compound	space group	method	result	experiment
perovskite manganese titanate	-	r²SCAN+U	cell volume per atom 10.3 A^3/atom	MnTiO3 (R-3): volume 10.89 Å³/atom (diffraction)
Sr2NiMoO6	Fm-3m	hybrid DFT (HSE06)	electronic contribution to the dielectric constant 4.73; refractive index 2.17; optical anisotropy Δn 0.000; sub-gap reflectivity R 0.137; optical polarizability 16.2 Å³ per formula unit	-